First-principles data

Q: What does DFT-r2SCAN give for Hf3As4 [I-43d]?
A: The calculated density is 10.45 g/cc, the nearest-neighbor distance averaged over all atoms is 2.747 angstrom, the cell length a is 8.097 angstrom and the average distance from the As site to its 9 nearest neighbors is 2.891 angstrom.

Q: What does DFT-PBEsol give for B2 AlRu [Pm-3m]?
A: The calculated density is 8.038 g/cc, the nearest-neighbor distance averaged over all atoms is 2.580 angstrom, the cell length a is 2.980 angstrom and the average distance from the Al site to its 8 nearest neighbors is 2.580 angstrom.
Experimentally, it has a density of 7.95 g/cm³ (B2) and a = 2.992 Å (diffraction).

Task: estimate the DFT-PBE result for Nb2O5 [Pmm2].
Answer: calculated density 4.975 g/cc, nearest-neighbor distance averaged over all atoms 1.927 angstrom, cell length a 3.839 angstrom, b 7.414 angstrom, length of lattice vector c 6.234 angstrom and avg. 1NN shell distance (Nb site) 2.014 angstrom
Measurements on Nb2O5 (phase not stated) find a density of 4.47 g/cm³ (theoretical (fully dense)).

Q: What does DFT-PBEsol give for YSc3AlN5 [Cm]?
A: The calculated density is 4.701 g/cc, the nearest-neighbor distance averaged over all atoms is 2.166 angstrom, the cell length a is 10.52 angstrom, the b is 3.177 angstrom, the length of lattice vector c is 7.781 angstrom and the angle β between the conventional lattice vectors a and c is 119.3 deg.

Q: What does DFT-PBE give for LaSi2TaO8 [I-4m2]?
A: The calculated density is 5.734 g/cc, the nearest-neighbor distance averaged over all atoms is 1.762 angstrom, the cell length a is 6.951 angstrom, the length of lattice vector c is 6.042 angstrom and the average distance from the La site to its 8 nearest neighbors is 2.410 angstrom.

Q: What does DFT-PBEsol give for spinel Ni3O4 (remark: doubtful)?
A: The calculated density is 6.162 g/cc, the nearest-neighbor distance averaged over all atoms is 1.894 angstrom, the cell length a is 8.029 angstrom and the avg. 1NN shell distance (Ni site) is 1.917 angstrom.

Q: What does DFT-PBE give for La2RuCuSb4 [P-4m2]?
A: The calculated density is 7.569 g/cc, the nearest-neighbor distance averaged over all atoms is 2.952 angstrom, the cell length a is 4.463 angstrom, the length of lattice vector c is 10.24 angstrom and the average distance from the Ru site to its 4 nearest neighbors is 2.656 angstrom.

Task: estimate the DFT-PBE result for BaSi2 [I4/mmm].
Answer: calculated density 4.445 g/cc, nearest-neighbor distance averaged over all atoms 2.868 angstrom, cell length a 3.523 angstrom, length of lattice vector c 11.65 angstrom and shortest Ba nearest-neighbor distance 3.338 angstrom
Experiment gives BaSi2 (orthorhombic BaSi2 type, Pnma) a density of 3.68 g/cm³.

Q: What does DFT-PBE give for HfSiGe2O8 [P-1]?
A: The calculated density is 6.625 g/cc, the nearest-neighbor distance averaged over all atoms is 1.865 angstrom, the cell length a is 4.525 angstrom, the b is 5.374 angstrom, the length of lattice vector c is 5.374 angstrom and the average distance from the Hf site to its 6 nearest neighbors is 2.059 angstrom.

Task: estimate the DFT-PBEsol result for HfZrSnSiO8 [Pmmm].
Answer: calculated density 6.590 g/cc, nearest-neighbor distance averaged over all atoms 1.967 angstrom, cell length a 3.094 angstrom, b 6.609 angstrom, length of lattice vector c 6.710 angstrom and average distance from the Zr site to its 6 nearest neighbors 2.089 angstrom

Q: What does DFT-PBE give for WP [P-6m2]?
A: The calculated density is 12.17 g/cc, the nearest-neighbor distance averaged over all atoms is 2.468 angstrom, the cell length a is 3.246 angstrom, the length of lattice vector c is 3.212 angstrom and the average distance from the W site to its 6 nearest neighbors is 2.468 angstrom.
In the lab, WP (MnP-type, Pnma) shows a density of 12.3 g/cm³.

Q: What does DFT-PBEsol give for beta-Si3N4?
A: The calculated density is 3.176 g/cc, the nearest-neighbor distance averaged over all atoms is 1.737 angstrom, the cell length a is 7.628 angstrom, the length of lattice vector c is 2.912 angstrom and the shortest Si nearest-neighbor distance is 1.734 angstrom.
When Si3N4 (P63/m) is measured, the density is 3.19 g/cm³ (β, hexagonal, theoretical density) and a = 7.604 Å (β, X-ray diffraction).

Task: estimate the DFT-PBEsol result for CdSiPSb [R3m].
Answer: calculated density 4.834 g/cc, nearest-neighbor distance averaged over all atoms 2.473 angstrom, cell length a 4.029 angstrom, length of lattice vector c 21.49 angstrom and average distance from the Si site to its 4 nearest neighbors 2.450 angstrom

Q: What does DFT-PBE give for Nb6SiAs [Pm-3]?
A: The calculated density is 8.144 g/cc, the nearest-neighbor distance averaged over all atoms is 2.621 angstrom, the cell length a is 5.126 angstrom and the average distance from the Nb site to its 14 nearest neighbors is 2.978 angstrom.

Q: What does DFT-PBEsol give for rock salt AgF ((110) biaxial strain, ε = -1%)?
A: The calculated density is 7.247 g/cc, the nearest-neighbor distance averaged over all atoms is 2.415 angstrom, the minimum first-shell distance around F is 2.415 angstrom, the distance from fluorine to the furthest atom in its first coordination sphere is 2.454 angstrom and the strain perpendicular to the (110) plane is 2.105 %.
In experiments on unstrained AgF (rock salt (B1), Fm-3m), the density is 7.076 g/cm³.

Task: estimate the DFT-PBE result for AlGa7PAs7 [Cm].
Answer: calculated density 4.762 g/cc, nearest-neighbor distance averaged over all atoms 2.460 angstrom, cell length a 27.45 angstrom, b 4.030 angstrom, length of lattice vector c 6.976 angstrom and angle β between the conventional lattice vectors a and c 104.7 deg